tetragonal CoPt(001) grown on β-Mo2N(001) by r2SCAN+rVV10 → W_sep 3.67 J m⁻², shortest nearest-neighbor distance across the interface 2.19 Å, V_CPD 0.678 eV
antifluorite K2Te(111)/cubic RbBr(100) junction by r2SCAN+rVV10 with HSE06 band edges → valence band offset (K2Te relative to RbBr) 2.25 eV, conduction band offset (K2Te relative to RbBr) -0.333 eV
tetragonal GeO2(110)/cubic ZnSe(110) junction by r2SCAN+rVV10 with HSE06 band edges → valence band offset (GeO2 relative to ZnSe) -3.65 eV, conduction band offset (GeO2 relative to ZnSe) -2.24 eV
P63/mmc Ti2AlC(0001) on P-3m1 CaZn2P2(0001) by r2SCAN+rVV10 with HSE06 band edges (remark: this method failed a lab check: a barrier's change between two metals on one substrate) → n-type SBH 0.559 eV, p-type SBH 0.937 eV
hexagonal WC(11-20) grown on fluorite-type NiSi2(111) by r2SCAN+rVV10 → W_sep 3.28 J m⁻², shortest nearest-neighbor distance across the interface 1.83 Å, V_CPD 0.0800 eV
wurtzite ZnSe by r2SCAN → mean atomic volume 22.8 Å^3/atom; vs experimental value: volume 22.39 Å³/atom (diffraction)
SnSe2 on Mo0.75W0.25S2 by r2SCAN+rVV10 with HSE06 band edges → conduction band offset (SnSe2 relative to Mo0.75W0.25S2) -0.965 eV
cubic ZrB12(111) grown on hexagonal HfB2(10-11) by r2SCAN+rVV10 → W_sep 4.29 J m⁻², shortest nearest-neighbor distance across the interface 1.74 Å, V_CPD 1.71 eV
ZrGe2 on InGaAs2(001) by r2SCAN with HSE06 band edges (remark: this method failed a lab check: a barrier's change between two contacts on one III–V crystal; this method failed a lab check: a barrier's change between two nitrides or other such compounds on Si or Ge) → n-type SBH -0.114 eV, p-type SBH 0.632 eV
rhombohedral MgTiO3(10-14) grown on α-Zn2SiO4(11-20) by r2SCAN+rVV10 → W_sep 1.82 J m⁻², shortest nearest-neighbor distance across the interface 1.91 Å, interface dipole potential step ΔV -1.14 eV
WTeS/WSSe heterobilayer by r2SCAN+rVV10 with HSE06 band edges (remark: this method failed a lab check: barrier for holes) → valence band offset (WSSe relative to WTeS) 0.771 eV
zircon-type TaBO4(100) grown on cubic AlAs(110) by r2SCAN+rVV10 → W_sep 1.83 J m⁻², shortest nearest-neighbor distance across the interface 1.79 Å, interface dipole potential step ΔV -0.119 eV
IrGe/GaAs(110) stack by r2SCAN with HSE06 band edges (remark: this method failed a lab check: a barrier's change between two contacts on one III–V crystal; this method failed a lab check: a barrier's change between two nitrides or other such compounds on Si or Ge) → n-type SBH 0.718 eV, p-type SBH 0.508 eV
SrGa2As2O7 (Pnma), (011) surface by r2SCAN → surface energy per unit area 0.61 J m⁻²
TaN(11-20) [P-6m2] grown on orthorhombic Ca3VN3(010) by r2SCAN+rVV10 → shortest nearest-neighbor distance across the interface 2.26 Å, interface dipole potential step ΔV 3.41 eV
hexagonal NbSi2(10-10) grown on tetragonal Rb2CaH4(001) by r2SCAN+rVV10 (remark: this method failed a lab check: work of separation) → W_sep 0.862 J m⁻²